First-principles data

Task: estimate the EAM (force field) result for Ag3Pd (Pm-3m, cubic).
Answer: bulk modulus B0 112 GPa

Q: What does Stillinger-Weber (force field) give for ordered Cd0.5Zn0.25Hg0.25S0.25Se0.75 (Pm, monoclinic)?
A: The bulk modulus B0 is 59 GPa.

Q: What does PET-OMat-S (machine-learned potential) give for ZrAsP (Pmc2_1, orthorhombic)?
A: The bulk modulus B0 is 116 GPa.

Q: What does SevenNet-0 (machine-learned potential) give for ordered Mg2Sn0.5Si0.5O4 (F-43m, cubic)?
A: The bulk modulus B0 is 144 GPa.

Q: What does SevenNet-0 (machine-learned potential) give for Ca3SnTa4O14 (R-3m, rhombohedral)?
A: The bulk modulus B0 is 150 GPa.

Q: What does DFT (PBEsol) give for Al4PAsSb2 (Cm)?
A: The bulk modulus B0 is 63 GPa.

Task: estimate the DFT (PBEsol) result for FePt2Ni (Pmmm, orthorhombic).
Answer: bulk modulus B0 240 GPa

Q: What does SevenNet-0 (machine-learned potential) give for ordered Ba0.5Sr0.5ZrO3 (Fm-3m, cubic)?
A: The bulk modulus B0 is 155 GPa.

Task: estimate the optB88-vdW result for Ge2SSe (Pmn21).
Answer: bulk modulus B0 28 GPa

Q: What does SevenNet-l3i5 (machine-learned potential) give for ordered Ga0.5Al0.5Bi (P3m1, trigonal)?
A: The bulk modulus B0 is 39 GPa.

Task: estimate the MACE-MPA-0 (machine-learned potential) result for ScZrRu3Ni3 (P-4m2, tetragonal).
Answer: bulk modulus B0 165 GPa

Q: What does PET-OMAD-S (machine-learned potential) give for YNbSi4 (Amm2, orthorhombic)?
A: The bulk modulus B0 is 118 GPa.

Task: estimate the DFT (PBEsol) result for Mg3ZnSiGeO8 (P3m1).
Answer: bulk modulus B0 123 GPa

Experiment gives Co (Fm-3m) a bulk modulus of 182 GPa (300 K).
Q: What does MEAM (force field) give for face-centered cubic Co?
A: The bulk modulus B0 is 195 GPa.

Task: estimate the MACE-MPA-0 (machine-learned potential) result for ScCu3In2O6 (C2/m).
Answer: bulk modulus B0 120 GPa

Task: estimate the DFT (r2SCAN) result for ordered Sn0.5Si0.25Ge0.25O2 (Pmmm, orthorhombic).
Answer: bulk modulus B0 239 GPa